Simulation summary

With DFT (PBEsol), we obtain for LiHS [Pmc21] (-3% uniaxial strain along [010]) a volume per atom of 14.9 Å^3/atom. As measured, unstrained LiHS (Pmc21) has a volume of 15.81 Å³/atom (diffraction).

Calculations on Sr3AlAs3 [Cmce] with DFT (PBE) yield a volume per atom of 29.3 Å^3/atom. In experiments on it, the volume is 28.48 Å³/atom (200 K, diffraction).

With DFT (PBE), we obtain for TiTaRu4 [F-43m] a volume per atom of 15.4 Å^3/atom.

Calculations on NbZn2 [Fd-3m] with MACE-MPA-0 (machine-learned potential) yield a volume per atom of 15.2 Å^3/atom. Experiment gives NbZn2 (P63/mmc) a volume of 15.02 Å³/atom (diffraction).

With vdW-DF-cx, we obtain for MgCd4Se5 [I-4m2] (+1% uniaxial strain along [110]) a volume per atom of 28.5 Å^3/atom.

Calculations on hafnium zirconate (HfZrO4) [Pmmn] (-0.5% uniaxial strain along [100]) with DFT (PBE) yield a volume per atom of 11.4 Å^3/atom.

Calculations on SnSiO4 [C2] (+0.8% uniaxial strain along [010]) with DFT (PBEsol) yield a volume per atom of 18.2 Å^3/atom.

Calculations on InGaN2 [P3m1] with DFT (PBEsol) yield a volume per atom of 13.4 Å^3/atom.

Calculations on W3Mo3Co7 [R3m] with r2SCAN meta-GGA (remark: doubtful) yield a volume per atom of 12.8 Å^3/atom.

With optB88-vdW, we obtain for TiNbSi2 [Fm-3m] a volume per atom of 15.6 Å^3/atom.

Calculations on InGaSb2 [R-3m] with PET-OMAD-S (machine-learned potential) yield a volume per atom of 25.2 Å^3/atom.

Calculations on GaAl2PAs2 [Imm2] with DFT (PBE) yield a volume per atom of 22.6 Å^3/atom.

With r2SCAN+D3(BJ), we obtain for wurtzite copper monochloride [P63mc] (-0.8% uniaxial strain along [1-100]) a volume per atom of 18.8 Å^3/atom. Experimentally, unstrained CuCl (P63mc) has a volume of 21.25 Å³/atom (diffraction).

With r2SCAN meta-GGA, we obtain for In2TeSe [P4/mmm] a volume per atom of 26.2 Å^3/atom.

With DFT (PBEsol), we obtain for Sc2GaAlO6 [P-6m2] (-0.75% uniaxial strain along [1-100]) a volume per atom of 10.6 Å^3/atom.

Calculations on Mg3SbBi [P3m1] (+0.8% biaxial strain in the (0001) plane) with r2SCAN meta-GGA yield a volume per atom of 27.3 Å^3/atom.

Calculations on copper dialuminide (CuAl2) [I4/mmm] with DFT (PBEsol) yield a volume per atom of 14.3 Å^3/atom. Experiment gives CuAl2 (I4/mcm) a volume of 14.96 Å³/atom (diffraction).

With DFT (PBE), we obtain for Mn2FeAs3 [Pm] a volume per atom of 14.0 Å^3/atom.

Calculations on Mg2ZnO3 [C2/m] (+0.75% biaxial strain in the (001) plane) with DFT (PBE) yield a volume per atom of 9.9 Å^3/atom.

Calculations on gallium monophosphide (GaP) [Pa-3] with PET-OMAD-S (machine-learned potential) yield a volume per atom of 18.4 Å^3/atom. In the lab, GaP (F-43m) shows a volume of 20.24 Å³/atom (diffraction).

Calculations on calcite calcium carbonate [R-3c] (+1.6% biaxial strain in the (0001) plane) with DFT (PBEsol) yield a volume per atom of 12.3 Å^3/atom. When unstrained CaCO3 (R-3c) is measured, the volume is 12.26 Å³/atom (diffraction).

Calculations on BaPbSn2O6 [Cm] with MACE-MPA-0+D3(BJ) (machine-learned potential) yield a volume per atom of 14.2 Å^3/atom.

With PET-OMat-S (machine-learned potential), we obtain for HfSn3S8 [I-42m] a volume per atom of 22.2 Å^3/atom.

With SevenNet-l3i5 (machine-learned potential), we obtain for Cu2CoSn [Fm-3m] (remark: not the ground state) a volume per atom of 13.9 Å^3/atom.